Calculated properties

- V3Mo in P4/mmm: r²SCAN computed energy band gap 0.00 eV
- Ba2Ag2AsP in P-6m2: HISS computed energy band gap 0.93 eV
- Mg2HfTiO6 in R3, +1.5% uniaxial strain along [0001]: r2SCAN-L computed energy band gap 3.65 eV
- Mn3Rh in Pm-3m: HSE computed energy band gap 0.00 eV
- TlInBi₂S₄ in R-3m, periodic 1/1 multilayer: r2SCAN+rVV10+SOC (remark: doubtful: the gap is so narrow that the bands may be crossed or inverted) computed energy band gap 0.04 eV
- In₂GeTe in I-42d: GW (G0W0 from HSE06) computed energy band gap 0.56 eV
- Ba₂Cu₃AgO₄ in C2/m, -2% uniaxial deformation along [010]: DD-RSH-CAM+SOC computed energy band gap 3.74 eV
- ScNbO₄ in C2/c: RS-DDH computed energy band gap 5.23 eV [experiment: ScNbO4 (P2/c): optical gap 4.8 eV (from a fit with excitons, not a Tauc plot, at room temperature, by diffuse reflectance, on a powder)]